Simulation summary

Compound; Space group; System; Theory; Result; observed
Ag1 Rb1 Sb2 Te4; No. 166; -; r2SCAN+rVV10; volume 32.2 Å³/atom; -
YSnSbO6; P312; -; a calculation of effective masses (r2SCAN on HSE06's structure, without spin-orbit coupling); "mean hole mass 5.76 mₑ; density-of-states mass of the electrons 0.40 mₑ; electron mass in the lightest direction 0.38 mₑ; electron mass in the heaviest direction 0.47 mₑ; electrons' distance to the next band at their edge 3.19 eV; density-of-states mass of the holes 14.26 mₑ"; -
Ca2 Ge2 Sn1; No. 127; -; r²SCAN; magnetic moment 0.00 μB/atom; -
La1 Th1; No. 227; -; r2SCAN+rVV10; formation energy 0.04 eV/atom; -
Ba2 Bi4 Pd1; No. 38; -; r²SCAN; volume 34.1 Å³/atom; -
As2 Cs2 Mo1; No. 148; -; r²SCAN; "width of the hyperbolic range of photon energy 0.14 eV; chroma C* 13; lightness L* 65; redness a* -4; yellowness b* -12; least plasma energy over polarisations 0.67 eV"; -
Zr2ZnN; Cmcm; -; PBEsol with the coupling to phonons; Sommerfeld coefficient γ 9.14 mJ/(mol K²); -
Be1 C2 Na2 O6; No. 5; -; r²SCAN; "electronic permittivity 2.21; lowest optical vibration 129 cm⁻¹; highest vibration at Γ, with the longitudinal shift 1649 cm⁻¹; polar coupling factor 1/ε∞ − 1/ε0 0.245"; -
Au1 Bi1 Ti6; No. 200; -; isotropic Eliashberg theory in PBEsol; superconducting temperature by isotropic Eliashberg theory 0.3 K; -
defect chalcopyrite Hg2SnSe4; No. 82; -; the Wannier-Mott model (on r2SCAN's masses and permittivity); "radius of the exciton by the Wannier-Mott model 73.7 Å; binding energy of the exciton by the Wannier-Mott model 0.011 eV"; -
Ga2 K1; No. 74; -; PBEsol, harmonic; "lowest optical phonon at Γ (negative if imaginary) by PBEsol 62 cm⁻¹; highest phonon at Γ without the LO shift by PBEsol 171 cm⁻¹; lowest phonon among the waves that double the cell (negative if imaginary) by PBEsol 36 cm⁻¹; most imaginary phonon (negative, or 0 if there is none) by PBEsol 0 cm⁻¹; top of the phonon spectrum by PBEsol 183 cm⁻¹; mean phonon frequency by PBEsol 114 cm⁻¹"; -
C4 Hf3 Sc1; No. 221; -; r²SCAN; volume 12.5 Å³/atom; -
B1 Be3 Li2 Pt4; No. 38; -; a learned potential, on a structure that the potential relaxed and DFT didn't; "volume by a learned potential, on a structure that it relaxed and DFT didn't 11.40 Å³ per atom; formation energy by a learned potential, on a structure that it relaxed and DFT didn't -0.605 eV per atom; energy above rivals by a learned potential, on a structure that it relaxed and DFT didn't 43 meV per atom"; -
F1 N1 O4 Si3; No. 8; -; r²SCAN; magnetic moment 0.00 μB/atom; -
Br2 Ga1 H4 N1; No. 1; -; r²SCAN; "density 3.04 g/cm³; energy above competing phases 42 meV/atom; cohesive energy 3.01 eV/atom"; -
Zr2N2ICl; Pmmn; -; r2SCAN+rVV10, averaged at 300 K; mean hole mass 0.51 mₑ; -
Cs2PbCl2F2; I4/mmm; -; HSE; calculated band gap 4.36 eV; -
Ag1 Br5 Cl4; No. 82; -; r2SCAN+rVV10; formation energy -0.17 eV/atom; -
Cs1 Cu2 S2; No. 139; -; r²SCAN; volume 21.7 Å³/atom; -
Al1 Cu1 Li2; No. 194; -; r2SCAN+rVV10; formation energy 0.02 eV/atom; -
Au1 Th1; No. 63; -; r²SCAN; density 13.67 g/cm³; -
Br6 Mn1 Rb2 V1; No. 14; -; r2SCAN+U+rVV10; "largest atomic moment 4.55 μB; magnetisation 0.32 T; lead of parallel spins over the best other order 4 meV per magnetic atom"; -
KSbP2S6; Pc; -; r²SCAN; volume 25.7 Å³/atom; KSbP2S6 (P21): volume = 24.63 Å³/atom (293 K, diffraction)
Cr1 Rb1 Se4 Sn1; No. 6; -; r2SCAN+rVV10; "density-of-states mass of the electrons 0.84 mₑ; electron mass in the lightest direction 0.33 mₑ; electron mass in the heaviest direction 4.45 mₑ; electrons' distance to the next band at their edge 1.34 eV; density-of-states mass of the holes 3.74 mₑ; hole mass in the lightest direction 0.46 mₑ"; -
H2 Li2 Na1 P1; No. 11; -; r2SCAN+rVV10; magnetic moment 0.00 μB/atom; -
Ba2 Rb1 S5 Sb1; No. 140; -; an independent-particle absorption spectrum (r2SCAN, shifted to HSE06's gap); "electronic permittivity by independent particles 5.04; long-wave birefringence by independent particles 0.048; long-wave refractive index by independent particles 2.25; spread of the onset of absorption between polarisations 0.01 eV; calculated height of the onset of absorption above the band gap 0.43 eV"; -
Zr5Te2; I4/mmm; -; r2SCAN+D4; formation energy -0.57 eV/atom; -
Bi1 Cl2 F1; No. 62; -; HSE; calculated band gap 4.01 eV; -
B2 CsH; -; carriers: holes; PBEsol, with the gap widened to HSE06's; "electronic permittivity with the gap widened to HSE06's 3.3; static permittivity with the gap widened to HSE06's 16.4"; -
Mg2 P2 Se6; No. 148; -; DD-RSH-CAM with spin-orbit coupling; calculated band gap 3.41 eV; -
O3 Te1 Tl2; No. 143; temperature: 300, carriers: holes, doping: 19; AMSET in r2SCAN with spin-orbit coupling; "mobility of holes at 300 K by AMSET 11 cm²/(V s); Seebeck coefficient with 10¹⁹ holes per cm³ at 300 K by AMSET 245 μV/K; peak power factor with holes at 300 K by AMSET 4.4 μW/(cm K²)"; -
C1 Ca1 O3; No. 160; -; r²SCAN; "density 2.93 g/cm³; cohesive energy 6.02 eV/atom"; "C1 Ca1 O3 (R-3c): cohesive energy = 5.916 eV per atom; C1 Ca1 O3 (calcite, R-3c): density = 2.71 g/cm³ (at STP)"